With HSE06@PBE, we obtain for Cd4SeTe3 in Pm a calculated band gap of 1.2 eV.
Calculations on alpha-tin in Fd-3m (+0.5% biaxial strain in the (111) plane) with DFT (LDA) yield a calculated band gap of 0.0 eV. In experiments on unstrained Sn (α (gray tin), Fd-3m), the band gap is 0.0 eV (zero-gap).
With GLLB-SC, we obtain for Y3Sc2GaN6 in P3m1 a calculated band gap of 1.6 eV.
With DFT-PBE, we obtain for Ru4GeSi3 in R3 a calculated band gap of 0.2 eV.
Calculations on Heusler MnPd2Ge in Fm-3m (+3% biaxial strain in the (001) plane) with DFT (LDA) yield a calculated band gap of 0.0 eV.
With DFT-PBEsol, we obtain for GaTaC2 in P6_3mc (on the lattice of GaVC2) (remark: doubtful) a calculated band gap of 0.2 eV.
Calculations on CoFe in P-3m1 (-1.5% biaxial strain in the (10-10) plane, other dimensions held) with DFT-PBEsol (remark: doubtful) yield a calculated band gap of 0.0 eV. In the lab, unstrained CoFe (phase not stated) shows a band gap of 0 eV (metallic, no gap).
With DFT (LDA), we obtain for YGe3 in Cmcm (-3% biaxial strain in the (001) plane) a calculated band gap of 0.0 eV.
Calculations on CsO3Cl in Pmn21 with DFT (LDA) yield a calculated band gap of 4.6 eV.
Calculations on WV3Se4Te4 in P3m1 with DFT-HSE06 yield a calculated band gap of 0.0 eV.
Calculations on Ge2SiN4 in Pm (+2% biaxial strain in the (001) plane) with HSE06@PBE yield a calculated band gap of 4.1 eV.
Calculations on Al3GaSb4 in P-43m with PBE+D3 yield a calculated band gap of 0.5 eV.
With DFT-PBE, we obtain for Ga5AlAs6 in P3m1 (+1.6% uniaxial strain along [1-100], other dimensions held) a calculated band gap of 0.2 eV.
With PBE0@PBE, we obtain for MgCdZn2S4 in P3m1 (-1.5% uniaxial strain along [0001]) a calculated band gap of 3.5 eV.
Calculations on rock-salt SrSe in Fm-3m (+2% biaxial strain in the (001) plane) with DFT-PBEsol yield a calculated band gap of 2.1 eV. When unstrained SrSe (NaCl type, Fm-3m) is measured, the optical gap is 3.73 eV (300 K, absorption edge).
With DFT-PBEsol, we obtain for MnFeNi6 in Pmm2 a calculated band gap of 0.0 eV.
Calculations on WSSe in R3m with PBE0@PBE yield a calculated band gap of 1.9 eV. As measured, WSSe (R3m) has an optical gap of 1.77 eV (film, 1 layer, 295 K, micro-photoluminescence peak).
Calculations on Ce3ZrO8 in P4/mmm (started as P-4m2) with DFT-HSE06 yield a calculated band gap of 3.6 eV.
With DFT-PBEsol, we obtain for In5AlBi6 in P-4m2 a calculated band gap of 0.0 eV.
Calculations on B2Te5 in I4/m with DFT-HSE06 yield a calculated band gap of 1.1 eV.
Calculations on ThPt2Ge2 in P4/nmm with optB86b-vdW yield a calculated band gap of 0.0 eV.
With HSE06@PBE, we obtain for TaAsO5 in Pnma a calculated band gap of 4.9 eV.
Calculations on Ti3WSi8 in Cm with DFT-r2SCAN yield a calculated band gap of 0.0 eV.
Calculations on CrMoCN in R3m with revPBE yield a calculated band gap of 0.0 eV.